Simulation summary

compound; space group; case; method; remark; result; measured
Cu10Hg2Sb4S13; I-42m; +1% biaxial strain in the (001) plane; SevenNet-l3i5+D3(BJ) (machine-learned potential); -; "energy relative to the unstrained cell 0.702 meV/atom; mean in-plane stress, positive in tension 0.581 GPa"; -
ordered Mg0.5Zn0.5TiO3; R3; +1% equibiaxial strain in (0001); DFT (PBE); -; "energy relative to the unstrained cell 2.305 meV/atom; mean in-plane stress, positive in tension 3.793 GPa"; -
ordered Hf0.375Ti0.625Si; Pmm2; under 20 GPa; optB88-vdW; -; density of states within about 0.4 eV of the Fermi level 0.476 states/eV per atom; -
Bi3SbTe6; -; 2D form, in-plane strain: +1%, biaxial; DFT (PBEsol); -; "energy relative to the unstrained cell 1.389 meV/atom; mean in-plane stress, positive in tension 0.693 N/m"; -
Mg6SeTe5; Cmmm; +1.6% equibiaxial strain in (001); MACE-MPA-0 (machine-learned potential); -; "energy relative to the unstrained cell 2.819 meV/atom; mean in-plane stress, positive in tension 1.046 GPa"; -
Hg3PO4Cl; P2_13; -; DFT (PBEsol); -; "lattice constant a 8.341 Å; density 8.382 g/cm³; mean distance to the nearest neighbour 1.916 Å"; a = 8.291 Å (diffraction)
W2MoSi6; C222; -2% equibiaxial strain in (001); RPBE; -; "energy relative to the unstrained cell 14.82 meV/atom; mean in-plane stress, positive in tension -8.979 GPa"; -
silicon; -; -; GFN1-xTB (tight binding); -; "shear modulus (Hill average) 47.10 GPa; Young's modulus (Hill average) 119.1 GPa; elastic constant C11 129.4 GPa; elastic constant C12 61.32 GPa; elastic constant C44 58.53 GPa; Poisson's ratio (Hill average) 0.264"; shear modulus = 64.5 GPa, Young's modulus = 165 GPa (single crystal, whisker), C11 = 166 GPa (single crystal, 300 K), C12 = 63.5 GPa (diamond, single crystal, 298 K, p-type, 160 ohm cm, Debye-Sears effect), C44 = 79.62 GPa (single crystal, 300 K), Poisson's ratio = 0.27 (298 K)
In5GaAs2P4; P1; -; MACE-MPA-0+D3(BJ) (machine-learned potential); -; volume 26 Å³ per atom; -
ScPbAsI2; P-6m2; -; optB88-vdW; without LO-TO splitting; highest zone-center phonon frequency 289 cm⁻¹; -
FeCoPt2; Pmmm; -; EAM (force field); -; bulk modulus 224 GPa; -
MnFeNi2; I-4m2; -; DFT (PBE); -; theoretical band gap 0.0 eV; -